{"formula": "ZnPtGe", "sg": "Pnma", "xc": "r²SCAN", "formation energy [eV per atom]": -0.30}
{"formula": "RuPrBN", "sg": "P4/nmm", "xc": "r²SCAN", "formation energy [eV per atom]": -1.00}
{"formula": "K2Si4O9", "sg": "P63/m", "expt.": "K2Si4O9 (phase not stated): formation enthalpy -4315.8 kJ/mol (298 K)", "xc": "r2SCAN+rVV10", "formation energy [eV per atom]": -2.92}
{"formula": "NaZnSb", "sg": "P4/nmm", "xc": "r²SCAN", "formation energy [eV per atom]": -0.41}
{"formula": "CaSiB2O6", "sg": "R-3", "xc": "HSE", "formation energy [eV per atom]": -2.79}
{"formula": "BeLa2BaO5", "sg": "I4/mcm", "xc": "r²SCAN", "formation energy [eV per atom]": -3.33}
{"formula": "K4NaNb3O10", "sg": "Cm", "xc": "r²SCAN", "formation energy [eV per atom]": -2.51}
{"formula": "NaZnInTe3", "sg": "Cc", "xc": "r²SCAN", "formation energy [eV per atom]": -0.66}
{"formula": "Mg6SbPN2", "sg": "Fm-3m", "xc": "r²SCAN", "formation energy [eV per atom]": -0.80}
{"formula": "SrMg4", "sg": "I4/mmm", "xc": "r²SCAN", "formation energy [eV per atom]": 0.04}
{"formula": "Ga3Na4N3", "sg": "P3m1", "xc": "r²SCAN", "formation energy [eV per atom]": -0.30}
{"formula": "BeYCsTe3", "sg": "Cmcm", "xc": "r²SCAN", "formation energy [eV per atom]": -1.25}
{"formula": "Pd3Mg2LiSb3", "sg": "Imm2", "xc": "r²SCAN", "formation energy [eV per atom]": -0.64}
{"formula": "ScPtSi", "sg": "Pnma", "xc": "GGA-PBE", "formation energy [eV per atom]": -1.19}
{"formula": "AgKO", "sg": "Cmme", "xc": "r²SCAN", "formation energy [eV per atom]": -0.82}
{"formula": "BiSCl", "sg": "Pnma", "expt.": "formation enthalpy -208 kJ/mol (give or take 0.023, at 298 K, from decomposition pressures)", "xc": "r²SCAN", "formation energy [eV per atom]": -0.78}
{"formula": "Ba3B2Se6", "sg": "R-3c", "xc": "r2SCAN+rVV10", "formation energy [eV per atom]": -1.42}
{"formula": "Cs2Pb2O3", "sg": "I213", "xc": "r²SCAN", "formation energy [eV per atom]": -1.39}
{"formula": "IrTlI6", "sg": "R-3m", "xc": "rev-vdW-DF2", "formation energy [eV per atom]": -0.09}
{"formula": "MoHg2Te2O8", "sg": "P-1", "xc": "r²SCAN", "formation energy [eV per atom]": -1.20}
{"formula": "HgCu2SiSe4", "sg": "Pmn21", "xc": "r²SCAN", "formation energy [eV per atom]": -0.35}
{"formula": "Be4ZnS5", "sg": "I-4", "xc": "HSE", "formation energy [eV per atom]": -1.14}
{"formula": "Hf2N2S", "sg": "P-3m1", "xc": "HSE", "formation energy [eV per atom]": -1.86}
{"formula": "BaSnOTe", "sg": "P4/nmm", "xc": "r²SCAN", "formation energy [eV per atom]": -1.56}